First-principles data

zinc-blende BeSe in F-43m (-2.4% biaxial strain in the (111) plane) was studied in DFT-PBEsol, where its volume equals 16.2 Å^3/atom.

Within PET-OMat-S (machine-learned potential), nickel pyroarsenate in C2/m (under 15 GPa pressure) is found to have a volume of 10.9 Å^3/atom. Measurements on Ni2As2O7 (P1) at ambient pressure find a volume of 11.44 Å³/atom (295 K, diffraction).